First-principles data

| formula | symmetry | system | method | remark | result | experiment |
|---|---|---|---|---|---|---|
| IrFeCTe | Pmn21 | - | PBEsol | - | E_f 0.40 eV per atom | - |
| MnCoB2 | Pmn21 | - | PET-OMat-S (machine-learned potential) | - | min. optical phonon freq. at Γ (imag. as negative) 200.6 cm^-1 | - |
| SiSe2 | Pa-3 | - | LDA | - | DOS within ~0.4 eV of E_F 0.398 states/eV per atom; energy relative to the Ibam phase 291.6 meV/atom | - |
| SiSn | #216 | - | GFN1-xTB (tight binding) | without LO-TO splitting | highest Γ-point phonon frequency 360 cm^-1 | - |
| NaAs | #123 | - | PBEsol | - | DOS within ~0.2 eV of E_F 0.343 states/eV per atom | - |
| ZrGeTiSiO8 | I-4m2 | at 10 GPa | PBEsol | - | length of lattice vector a 6.391 Å; c 6.121 Å; theoretical density 4.886 g cm⁻³; average distance from each atom to its closest neighbor 1.757 Å; average Zr-site bond length (4 nearest neighbors) 2.009 Å | - |
| Al3NPSb | #8 | under uniaxial strain of +0.5% in the [100] direction | PBEsol | - | volume 18.4 Å³/atom | - |
| Ta | Im-3m | at 6 GPa | PBEsol | - | DOS within ~0.2 eV of E_F 1.267 states/eV per atom; mean Fermi speed 6.332 10⁵ m/s; temperature of fusion (T_fus) 3288 K | Ta (cubic, Im-3m) at ambient pressure: melting point 2996 °C |
| WO2Se | P4/mmm | - | PBE | - | E_f -1.38 eV per atom | - |
| GaBP2 | #156 | - | r²SCAN | - | B_0 113 GPa | - |
| tetragonal SiS2 | I-42d | -4.5% uniaxial strain along [100], other dimensions held | HSEsol | - | computed electronic band gap 3.59 eV | - |
| SrCaF4 | #166 | (0001) biaxial strain, ε = -1.5% | PBE | - | computed electronic band gap 6.86 eV | - |
| Sn2GeSi | #6 | under uniaxial strain of -2% in the [001] direction | PBEsol | - | volume 27.8 Å³/atom | - |
| Ni | Fm-3m | - | r²SCAN | - | DOS within ~0.2 eV of E_F 1.321 states/eV per atom; mean Fermi speed 3.336 10⁵ m/s; near-E_F spin polarization -77.92 %; highest spin moment of any atom 0.739 μB | ordered moment 0.6 μB (for Ni, reduced to saturation at 0 K) |
| Sr2CaTi2O7 | #107 | - | AM05 | - | computed minimum direct band gap 2.167 eV | - |
| InAlP2 | #156 | - | PBEsol | - | second-order elastic constant C13 40.99 GPa; second-order elastic constant C33 153.1 GPa; second-order elastic constant C44 30.22 GPa; Poisson's ratio (Voigt–Reuss–Hill average) 0.290; Vickers hardness H_V from an empirical formula 5.583 GPa; polycrystalline longitudinal elastic wave velocity v_l 5.808 km/s | - |
| LaMn4Bi12 | Im-3 | - | PBE | - | highest spin moment of any atom 3.290 μB | - |
| Al4Ga3BN8 | #6 | - | PET-OMat-S (machine-learned potential) | - | min. optical phonon freq. at Γ (imag. as negative) -312.2 cm^-1 | - |
| CaF2-type cobalt disilicide | - | (110) biaxial strain, ε = +1.6% | LDA | - | DOS within ~0.2 eV of E_F 0.343 states/eV per atom; mean Fermi speed 7.409 10⁵ m/s; E(ε) − E(0) 6.204 meV/atom; mean in-plane stress (negative in compression) 4.755 GPa | - |
| RbNiMo2O8 | #164 | - | r²SCAN | - | magnetic moment 0.08 Bohr magnetons per atom | - |
| Hf3Zr2C5 | R-3m | +2% uniaxial strain along [0001] | PBEsol | - | length of lattice vector a 3.261 Å; c 40.91 Å; theoretical density 10.28 g cm⁻³; average distance from each atom to its closest neighbor 2.321 Å; shortest bond length from Zr to its first coordination sphere 2.336 Å; d_max from Zr to its first coordination shell 2.340 Å | - |
| Ag2CuSn | #25 | - | LDA | - | Debye temperature from elastic constants 247.9 K | - |
| Ti6Ni7Al16 | #225 | - | PBE | - | E_f -0.56 eV per atom | - |
| La2VO5 | #87 | - | r²SCAN | - | magnetic moment 0.00 Bohr magnetons per atom | - |
| Ca2ZrPbO6 | #123 | - | rSCAN | - | computed minimum direct band gap 2.582 eV | - |
| YIr5 | #191 | - | r²SCAN+SOC | - | volume 17.2 Å³/atom | - |
| Zr2Al | #140 | +1% (001) biaxial strain, out-of-plane dimension fixed | WC | - | DOS within ~0.2 eV of E_F 1.167 states/eV per atom | - |
| Zr2InB | #194 | - | r²SCAN | - | E_f -0.53 eV per atom | - |
| PbSnAs2 | #160 | - | PBE+D3 | doubtful: the gap is so narrow that the bands may be crossed or inverted | computed minimum direct band gap 0.288 eV | - |
| cubic strontium stannate | #221 | - | MACE-MPA-0+D3(BJ) (machine-learned potential) | - | E_f -2.47 eV per atom | - |
| CdCr2SiO6 | #164 | - | MACE-MPA-0 (machine-learned potential) | doubtful: it relaxed to a cell whose proportions differ from the given one's by over 8% | volume 14.2 Å³/atom | - |
| Mn3Se2 | #99 | [100]–[001] shear strain: +6.75% | WC | doubtful | E(ε) − E(0) 5.829 meV/atom; shear stress 1.786 GPa | - |